Calculated properties

Formula; Space group; Case; experiment; Method; Remark; Result
ordered Mg0.75Zn0.25Te; I-42m, No. 121; -; -; HSE06 hybrid DFT; -; calculated band gap 3.0 eV
Magnéli phase O13V7; -; -; -; r2SCAN+U; -; "density 4.66 g/cm³; energy above competing phases 4 meV/atom; states at Fermi level 0.08 per eV per atom"
As2BaIn2; P2/m, No. 10; -; -; r2SCAN meta-GGA; -; net magnetic moment 0.0 μB per atom
cubic pyrochlore calcium pyrotantalate; -; -; -; an optimally tuned hybrid (PBE-based); -; "tuned share of exact exchange at short range 31.4 %; spread of the Wannier function that it's tuned on 1.15 Å²"
CuPt3; Cmmm, No. 65; -; -; r2SCAN, from the Fermi surface; -; mean plasma frequency 7.41 eV
Ag5Mg2; C2/c, No. 15; (221) surface plane; -; r2SCAN meta-GGA; -; surface energy 1.0 J/m²
Mg4GeSi; R-3m; -; -; r2SCAN meta-GGA; -; lattice thermal conductivity in its best direction at 300 K by the Boltzmann equation in r2SCAN 7.14 W/(m K)
BeCd3S4; P-43m, No. 215; -; -; r2SCAN meta-GGA; -; "shear modulus 24 GPa; Young's modulus 65 GPa"
V3AsN; Cmcm; -; -; r2SCAN meta-GGA; -; "density 6.62 g/cm³; energy above competing phases 61 meV/atom; cohesive energy 5.19 eV/atom; states at Fermi level 0.60 per eV per atom"
Ti2GaGe3; Amm2; -; -; r2SCAN meta-GGA; -; "shear modulus 87 GPa; Young's modulus 209 GPa"
Al2SiTe; I-42d; -; -; r2SCAN meta-GGA; -; "lattice thermal conductivity in its best direction at 300 K by the Boltzmann equation in r2SCAN 16.35 W/(m K); share of the lattice thermal conductivity in r2SCAN at 300 K that is left in grains of 50 nm 28.2 %"
Nd3TmO6; R-3; -; -; Boltzmann equation in the hybrid HSE06; -; "share of the lattice thermal conductivity that is tunnelling between modes at 300 K by the Boltzmann equation in HSE06 4.50 %; ratio of the best direction's lattice thermal conductivity to the worst's at 300 K by the Boltzmann equation in HSE06 1.11; lattice thermal conductivity in its worst direction at 300 K by the Boltzmann equation in HSE06 9.12 W/(m K); mean width of the phonons, as a share of their frequency, at 300 K by the Boltzmann equation in HSE06 1.81 %; mean lattice thermal conductivity in HSE06 at 300 K 9.76 W/(m K)"
CaNb2O6; Pbcn; -; -; HSE06 hybrid DFT; -; lattice thermal conductivity in its best direction at 300 K by the Boltzmann equation in HSE06 5.58 W/(m K)
As2OSr4; I4/mmm, No. 139; -; -; HSE06 hybrid DFT; -; "calculated least direct gap 1.91 eV; calculated band gap with spin-orbit coupling 1.76 eV; density 4.46 g/cm³; energy above competing phases -39 meV/atom"
Nd6TbTe8; Fm-3m, No. 225; -; -; r2SCAN, harmonic; -; "lowest optical phonon at Γ (negative if imaginary) by r2SCAN 28 cm⁻¹; highest phonon at Γ without the LO shift by r2SCAN 150 cm⁻¹; lowest phonon among the waves that double the cell (negative if imaginary) by r2SCAN 31 cm⁻¹; most imaginary phonon (negative, or 0 if there is none) by r2SCAN 0 cm⁻¹; top of the phonon spectrum by r2SCAN 152 cm⁻¹; mean phonon frequency by r2SCAN 97 cm⁻¹"
Ba5N6Ti2; P-1, No. 2; -; -; HSE06+D3; -; volume 19 Å³ per atom
GaVO3; R-3; -; -; r2SCAN+DMFT at 600 K with no U on the anions, paramagnetic, at long wavelengths; -; long-wave refractive index by DMFT 2.63
Cl5GdK2; Pnma, No. 62; -; -; Boltzmann equation in r2SCAN+rVV10; without scattering by spins; "ratio of the best direction's lattice thermal conductivity to the worst's at 300 K by the Boltzmann equation in r2SCAN 1.59; lattice thermal conductivity in its worst direction at 300 K by the Boltzmann equation in r2SCAN 0.71 W/(m K); mean lattice thermal conductivity in r2SCAN with dispersion forces at 300 K 0.864 W/(m K)"
La7Rh5; Cm, No. 8; -; -; r2SCAN meta-GGA; -; net magnetic moment 0.0 μB per atom
NiS6V3; P-1, No. 2; -; -; r2SCAN meta-GGA; -; "shear modulus 31 GPa; Young's modulus 81 GPa"
Ba3Lu4O9; R3, No. 146; wavelength: 355, thickness: 2000, diameter: 50, bias: 3, gap: HSE06, bands: hse06; -; a photodiode's simulation (drift-diffusion, with HSE06's gap and carriers and r2SCAN's spectrum); for evenly absorbed light, since the calculation absorbs none; "photodiode bandwidth 0.29 GHz; saturation current density 180.1 A/cm²"
Ba3C3CoN3; P6_3/m, No. 176; -; -; r2SCAN meta-GGA; -; "lattice thermal conductivity along a at 300 K by the Boltzmann equation in r2SCAN 2.08 W/(m K); lattice thermal conductivity along b at 300 K by the Boltzmann equation in r2SCAN 2.08 W/(m K); lattice thermal conductivity along c at 300 K by the Boltzmann equation in r2SCAN 4.18 W/(m K); free path beyond which half of the heat is carried at 300 K by the Boltzmann equation in r2SCAN 43.7 nm; mean lattice thermal conductivity with one isotope of each element at 300 K by the Boltzmann equation in r2SCAN 2.79 W/(m K); share of the heat-carrying phonons' scattering that is by four-phonon collisions at 300 K by the Boltzmann equation in r2SCAN 16.4 %"
L12 zirconium trialuminide; Pm-3m, No. 221; -; ZrAl3 (I4/mmm): volume 17.26 Å³/atom (diffraction); r2SCAN meta-GGA; -; volume 17 Å³ per atom
Li2SiO3; Cmc21; -; -; r2SCAN+rVV10; -; "shear modulus 55 GPa; Young's modulus 137 GPa"